With an estimate of Ce³⁺'s light (r2SCAN+U ΔSCF and a learned potential's force constants), we obtain for yavapaiite-type BaGe(PO4)2 an estimated Stokes shift of Ce³⁺ of 0.06 eV and an estimated width of each of Ce³⁺'s two emission bands at 300 K of 100 meV.

In experiments on Nb (Im-3m), the cohesive energy is 175 kcal/mol, or 7.59 eV per atom (298 K). In experiments on Nb (bcc, Im-3m), the density is 8.58 g/cm³ (293 K, X-ray diffraction). With DFT-r2SCAN, we obtain for Nb in Pm-3m (no spin) a density of 8.47 g/cm³, a cohesive energy of 6.38 eV/atom and a states at Fermi level of 1.454 per eV per atom.

Calculations on Bi2MgTiO6 in P21/c with derived from HSE06, and from the study of self-trapping (r2SCAN+rVV10, with the carrier's self-interaction removed), with any spin-orbit correction yield a theoretical band gap, with any spin-orbit shift, less the depth of the self-trapped hole's level of 2.03 eV.

Calculations on V5Ge in Cmmm with DFT-PBEsol yield a net magnetic moment of 0.0 μB/atom.

In the lab, LiSrSb (Pnma) shows a volume of 27.29 Å³/atom (diffraction). Calculations on LiSrSb in Pnma with HSE06+D3 yield a volume of 25 Å³/atom.

Calculations on KAgTe in P4/nmm with DFT-r2SCAN yield an electronic permittivity by r2SCAN of 5.94.

With DFT-r2SCAN, we obtain for Sr2AuGe2 in C2/m a density of 6.46 g/cm³, an energy above competing phases of 4 meV/atom, a cohesive energy of 3.69 eV/atom and a states at Fermi level of 0.44 per eV per atom.

In the lab, CuAlGeSe4 (tetragonal) shows a band gap of 2.34 eV. Calculations on CuAlGeSe4 in I-4 with DFT-HSE06 yield a theoretical band gap of 2.0 eV.